Crystal	Space group	Theory	Cell volume per atom [Å3/atom]	expt.
monoclinic Ga₂B₂N₂SbAs	Pm, monoclinic	PBEsol	13.6	-
tetragonal zirconium orthogermanate (ZrGeO₄)	I4₁/a, tetragonal	PBE	10.9	volume 10.41 Å³/atom (diffraction)
FeC2N2Te2	C2/m	LDA	17.6	-
cubic ordered Na₁.₂₅Li₀.₇₅O	P4̄3m, cubic	PBE	12.5	-
KLiBiNbO6	R3	PBE	13.5	-
LaO	F-43m	PBEsol	21.9	-
monoclinic ordered KCl₀.₆Br₀.₄	C2/m, monoclinic	PET-MAD-S 1.6 (machine-learned potential)	33.0	-
rhombohedral iron sesquioxide (Fe₂O₃)	R3̄c, rhombohedral	rigid-ion Morse (force field)	9.5	Fe2O3 (C2/c): volume 10.07 Å³/atom (293 K, diffraction)